Simulation summary

When neutral boron in an interstitial position (B$_{\mathrm{i}}$) in cubic V1 W1 (space group Pm$\bar{3}$m) (32-atom cell) is calculated with DFT (PBEsol), the density of states within about 0.4 eV of the Fermi energy is 0.782 states/eV per atom.
We ran HSE06 hybrid DFT on a (010) slab of monoclinic Ag3 Al2 Zn3 (space group C2/m) (4.6 Å film) and found that its density of states within about 0.2 eV of the Fermi energy is 0.384 states/eV per atom.
When a (100) slab of tetragonal Cd1 Mg2 Se4 Zn1 (space group I$\bar{4}$2m) (11.8 Å film) is calculated with WC, the theoretical bandgap energy is 0.7 eV.
When rhombohedral Al1 Co1 Ti2 (space group R3m) is calculated with r2SCAN meta-GGA (remark: doubtful; without LO-TO splitting), the maximum zone-center phonon frequency (no LO-TO splitting) is 308 cm-1.
We ran SG4 on a neutral C vacancy in Ti2CF2 (space group P-3m1) (35-atom cell) and found that its density of states within about 0.4 eV of the Fermi energy is 0.448 states/eV per atom.
We ran DFT (PBEsol) on Nb3V3Fe2 (space group Fmmm) (remark: doubtful: the average over energy may be far from the value at the Fermi level itself, and can even change the other way) and found that its density of states within about 0.4 eV of the Fermi energy is 0.884 states/eV per atom.
When tetragonal Al2 Ba1 Si2 (space group I4/mmm) is calculated with SOGGA, the V/N is 21 Å³ per atom. Experimentally, Al2 Ba1 Si2 (Pnma) has a volume of 23.17 Å³/atom (90 K, diffraction).
We ran HISS on Ti substituting for W in TaW2 (space group I4/mmm) (1 in 18) and found that its density of states within about 0.4 eV of the Fermi energy is 0.504 states/eV per atom.